In experiments on unstrained SrSb2O6 (P-31m), the volume is 14.35 Å³/atom (294 K, diffraction). With PET-OMat-S (machine-learned potential), we obtain for rosiaite-type SrSb2O6 (ε_[0001] = -1%, uniaxial) a volume of 15 Å3/atom. Calculations on BaGe in Cmcm (on the lattice of BaPb) with revPBE yield a density of states within about 0.2 eV of the Fermi energy of 0.328 states/eV per atom and an average Fermi velocity of 4.693 10⁵ m/s. Calculations on alpha-TiPt with rSCAN (remark: doubtful: it includes the strain energy of another functional's geometry) yield a formation energy per atom of -1.0 eV/atom. With CHGNet 0.3.0 (machine-learned potential), we obtain for MnFe4B2P in I4/mcm a volume of 10 Å3/atom. With PBE, we obtain for Co2PdNi4 in R-3m an a of 2.554 Å, a c-axis lattice parameter of 43.34 Å, a ρ of 9.338 g/cm³, a mean distance to the closest neighbouring atom of 2.482 Å, a d_min(Co–first shell) of 2.462 Å and a maximum first-shell bond length around cobalt of 2.674 Å. In the lab, CdTe (F-43m) shows a shear modulus of 14.2 GPa, a Young's modulus of 36.5 GPa (polycrystal, 298 K, hot-pressed) and a Poisson's ratio of 0.4. In the lab, CdTe (zincblende, F-43m) shows a longitudinal speed of sound of 3.4 km/s (300 K) and a transverse speed of sound of 1.7 km/s (300 K). Calculations on B1 CdTe with MACE-MPA-0 (machine-learned potential) yield an isotropic shear modulus μ (Hill approximation) of 18.99 GPa, a Young's modulus (Voigt–Reuss–Hill average) of 49.82 GPa, an E − EWZ of 179.9 meV per atom, a Poisson's ratio (Voigt–Reuss–Hill average) of 0.312, a polycrystalline longitudinal sound velocity of 3.180 km s⁻¹ and an aggregate shear-wave velocity VS of 1.662 km s⁻¹. Calculations on B4NPSb2 in R3m with PBEsol yield a density of states within about 0.2 eV of the Fermi energy of 0.133 states/eV per atom. With PBE+U, we obtain for Gd10RhCd3 in P63/mmc a volume of 29 Å3/atom. Calculations on Hf4AlN3 in P63/mmc with PBEsol yield a density of states within about 0.4 eV of the Fermi energy of 0.230 states/eV per atom. Calculations on Sn3Ge5 in Pm with PET-OMAD-S (machine-learned potential) yield a formation energy per atom of 0.1 eV/atom. With PBE0@PBE, we obtain for Cs4HFBr2 in Cmmm a calculated lowest direct band-gap energy E_dir of 5.123 eV. Calculations on VNbCSi in R3m with MACE-MPA-0 (machine-learned potential) yield a volume of 13 Å3/atom. Calculations on Na2LaNdO4 in I-4m2 with MACE-MPA-0 (machine-learned potential) yield a volume of 16 Å3/atom. Calculations on NaAuRe2O8 in I-4 with LDA+U (remark: doubtful) yield a mh* (harmonic average over directions) of 2.940 mₑ. With PET-OMat-S (machine-learned potential), we obtain for In2GaAs3 in P3m1 a volume of 28 Å3/atom. Calculations on Al8O8TeSe3 in C2/m (under 5 GPa pressure) with PBE (remark: doubtful) yield a density of states within about 0.4 eV of the Fermi energy of 0.050 states/eV per atom. Calculations on MnFe3 in P4/mmm with PBEsol yield a net magnetic moment μ of 1.8 Bohr magnetons per atom. As measured, unstrained TlFeO3 (Pnma) has a volume of 11.28 Å³/atom (diffraction). With PBE, we obtain for TlFeO3 in R-3c (-2% isotropic strain within the (10-10) plane) a volume of 11 Å3/atom. With PBE+D3(BJ), we obtain for NbWMo2Se8 in Pmm2 (+0.8% biaxial strain in the (010) plane) a maximum first-shell bond length around molybdenum of 2.540 Å and an out-of-plane strain ε⊥ for the (010) orientation of -0.302 %. With PBEsol, we obtain for Na6PBi in R-3m (+3.6% isotropic strain within the (0001) plane) a calculated band-gap energy of 0.0 eV. Calculations on LuInGaAlO6 in Cm (ε_[010] = +1.2%, uniaxial) with PBEsol (remark: doubtful) yield a mh* (harmonic average over directions) of 2.198 mₑ. Calculations on WMoO6 in P4/n with PBE0@PBE yield a calculated band-gap energy of 2.8 eV. Calculations on Ge3Si3N8 in R-3m with HSE06@PBE yield a calculated lowest direct band-gap energy E_dir of 4.101 eV. With MACE-MPA-0 (machine-learned potential), we obtain for BaMgSe2 in R-3m an isotropic shear modulus μ (Hill approximation) of 18.65 GPa, a Young's modulus (Voigt–Reuss–Hill average) of 49.50 GPa, an elastic constant C11 of 67.78 GPa, an elastic constant C12 of 41.34 GPa, an elastic constant C13 of 32.07 GPa and an elastic constant C33 of 83.43 GPa.